First-principles data

Q: What does PBE+D3(BJ) give for GaAl2N3 (space group P3m1, no. 156) (+0.75% biaxial strain in the (10-10) plane)?
A: The theoretical direct band gap is 2.847 eV.
When GaAl2N3 (alloy, P63mc) is measured, the band gap is 4.87 eV (film, optical transmittance and reflectance).